Simulation summary

Crystal, Space group, Case, Theory, Remark, Result, lab value
In3PAs2, Imm2, -, GFN1-xTB (tight binding), -, bulk modulus B0 57 GPa, -
ordered InP0.75As0.25, P-4m2, -, SevenNet-l3i5 (machine-learned potential), -, volume per atom 27.2 Å³/atom, -
CdSiAs2, P3m1, -, DFT (PBEsol), -, DOS within ~0.2 eV of EF 0.370 states/eV per atom; average vF 3.969 10⁵ m/s, -
TaHfC2, P-3m1, -, DFT (PBE), -, DOS within ~0.2 eV of EF 0.290 states/eV per atom; average vF 5.967 10⁵ m/s; isotropically averaged Drude plasma energy 4.897 eV; Drude plasma frequency for light polarized in the basal plane 4.916 eV; unscreened plasma frequency along c 4.859 eV; direction-averaged resistivity scaling figure of merit (ρ0λ) 13.06 10⁻¹⁶ Ω m², -
CaNiH3, Pm-3m, -, SevenNet-l3i5 (machine-learned potential), -, volume per atom 8.8 Å³/atom, volume 8.96 Å³/atom (diffraction)
CsKMgSe2, P-4m2, -, DFT (PBEsol), -, volume per atom 33.5 Å³/atom, -
WMoS2Se2, P-6m2, "+3% (0001) biaxial strain, out-of-plane dimension fixed", DFT (PBEsol), doubtful: the gap is so narrow that the bands may be crossed or inverted, computed bandgap energy 0.08 eV, "WMoS2Se2 (alloy, P63/mmc): optical gap 1.74 eV (nanostructure, UV-Vis absorbance)"
ordered Mg0.6Zn0.4O, R-3m, -, MACE-MPA-0 (machine-learned potential), -, lowest zone-centre optic mode frequency (negative when imaginary) 88.50 1/cm, -
SiGe, Pmma, +5.4% shear strain between [010] and [100], DFT (PBE), without LO-TO splitting, highest phonon wavenumber at q = 0 (without LO–TO splitting) 466 1/cm, "Si0.5Ge0.5 (diamond-type random alloy, Fd-3m): highest zone-centre phonon 490 cm⁻¹ (film, 300 K, Raman scattering)"
NaSmNi4Si2, P-6m2, -, DFT (PBEsol), -, DOS within ~0.2 eV of EF 1.783 states/eV per atom; electron spin polarization in an energy window around EF 66.21 %; largest atomic spin magnetic moment 5.386 μB, -
Hf2ZrTiO8, Pmm2, -, DFT (PBEsol), -, unit-cell parameter a 3.520 Å; lattice parameter b 7.064 Å; cell parameter along the c axis 5.163 Å; density ρ 8.072 g/cm3; mean nearest-neighbor separation 1.997 Å; shortest O–X distance (X in the first shell) 1.924 Å, -
Ba2Ag2PAs, P-6m2, -, PW91, doubtful: the gap is so narrow that the bands may be crossed or inverted, computed direct band gap 0.240 eV, -
wurtzite CdS, P63mc, -, HSE06@PBE, -, computed direct band gap 1.994 eV, band gap 2.4 eV (bulk)
WRh, Pm-3m, using the WMo cell parameters, DFT (PBE), -, mean nearest-neighbor separation 2.745 Å; average of the 8 shortest interatomic distances from the Rh site 2.745 Å, -
Si5C4Ge, R3m, -, r2SCAN+rVV10, -, computed bandgap energy 0.00 eV, -
platinum silicide, P213, -, PET-OMAD-S (machine-learned potential), without LO-TO splitting, highest phonon wavenumber at q = 0 (without LO–TO splitting) 319 1/cm, -